Simulation summary

Experiment gives InN (P63mc) a volume of 15.39 Å³/atom (diffraction). GFN1-xTB (tight binding) gives InN in P-6m2 an atomic volume of 15.2 Å³/atom.

In experiments on ZnO (P63mc), the volume is 11.90 Å³/atom (293 K, diffraction). PBE predicts that rock-salt ZnO in Fm-3m has an atomic volume of 10.2 Å³/atom.

SevenNet-0 (machine-learned potential) predicts that O9STe2 in Cmmm has an atomic volume of 13.4 Å³/atom.

r²SCAN+rVV10 predicts that Tl2Te5 in I4/m has an atomic volume of 35.1 Å³/atom.